First-principles data

- W$_{2}$SnS$_{3}$Se$_{3}$ in Cm: HSE06+D3(BJ) volume 19.6 Å³/atom
- Cd$_{2}$PdPtH$_{8}$ in C2/m: r2SCAN+SOC volume 10.0 Å³/atom
- Mg$_{2}$RhAl$_{2}$In in C2/m: rev-vdW-DF2 volume 18.2 Å³/atom
- AgCuZnSnSe4 in I-4: DFT (PBEsol) volume 24.1 Å³/atom
- VS2 in R-3m, -0.8% biaxial strain in the (0001) plane: DFT (LDA) volume 15.9 Å³/atom
- Ta$_{4}$Rh$_{4}$Ga$_{2}$BiSb in I-4: r2SCAN+rVV10 volume 18.6 Å³/atom
- silicon dioxide in I-4: hybrid DFT (HSE06) volume 16.3 Å³/atom [experiment: SiO2 (P3221): volume = 12.56 Å³/atom (diffraction)]
- ordered Al$_{0.8}$Ga$_{0.2}$N in R-3m: DFT (PBEsol) volume 8.5 Å³/atom
- KAlSbH in R3m, under biaxial strain of -1% in the (0001) plane: DFT (r2SCAN) volume 25.7 Å³/atom
- BaSn$_{2}$S$_{3}$ in C2/c: DFT (PBEsol) volume 30.5 Å³/atom [experiment: BaSn2S3 (P21/m): volume = 26.70 Å³/atom (diffraction)]
- CaNiGeSi$_{2}$ in I4mm: DFT (PBEsol) volume 16.4 Å³/atom
- K$_{2}$AuF in R-3m: DFT (PBEsol) volume 25.4 Å³/atom
- Sc2ZrN2 in R-3m: DFT (LDA) volume 13.8 Å³/atom
- Sc$_{3}$AlSi$_{2}$ in Immm: DFT (LDA) volume 17.8 Å³/atom
- K2GeH6 in P-3m1: PET-OMat-S+D3(BJ) (machine-learned potential) volume 12.3 Å³/atom
- TaWMo$_{4}$ in Cmmm, under biaxial strain of -3% in the (010) plane: TM volume 15.4 Å³/atom
- SnBi2Se2Te2 in R3m, -1.6% biaxial strain in the (0001) plane: rVV10 volume 32.2 Å³/atom
- HfTa$_{2}$N in P4/nmm: MACE-MPA-0 (machine-learned potential) volume 15.0 Å³/atom
- MgAg$_{2}$SnSe$_{4}$ in P-42m, -3% strain applied along the [001] axis: DFT (PBEsol) volume 26.6 Å³/atom
- NaBO2 in Cmc21, -3% uniaxial strain along [010]: vdW-DF3-opt2 volume 13.1 Å³/atom [experiment: unstrained NaBO2 (R-3c): volume = 11.08 Å³/atom (diffraction)]
- ScInS$_{3}$ in Cmc2$_{1}$: rVV10 volume 23.8 Å³/atom
- CsRbSn$_{2}$O$_{3}$ in R-3m, under biaxial strain of -2.4% in the (10-10) plane: SCAN+rVV10 volume 23.4 Å³/atom
- Cu2GaAlTe4 in I-4: DFT (r2SCAN) volume 27.4 Å³/atom
- ordered In$_{0.25}$Al$_{0.75}$P in Pmm2: HISS volume 21.4 Å³/atom
- Pb$_{4}$As$_{2}$ClBr in P2/m: hybrid DFT (HSE06) volume 30.3 Å³/atom
- Li$_{2}$MgCl$_{4}$ in Cmmm: DFT (r2SCAN) volume 19.5 Å³/atom
- ordered RbCl$_{0.2}$I$_{0.8}$ in Immm: rev-vdW-DF2 volume 46.8 Å³/atom
- SnSiGe2 in R3m, -3% biaxial strain in the (0001) plane: DFT (PBEsol) volume 23.6 Å³/atom
- ScInGa$_{2}$N$_{4}$ in R-3m: PET-OMAD-S (machine-learned potential) volume 10.6 Å³/atom
- AgAuSn$_{4}$ in P4/mmm: DFT (PBEsol) volume 24.9 Å³/atom
- Hg$_{2}$CdZnO$_{4}$ in I-42m: PBE0 volume 15.7 Å³/atom
- Mg$_{2}$In$_{3}$GaO$_{8}$ in R-3m: DFT (PBEsol) volume 12.2 Å³/atom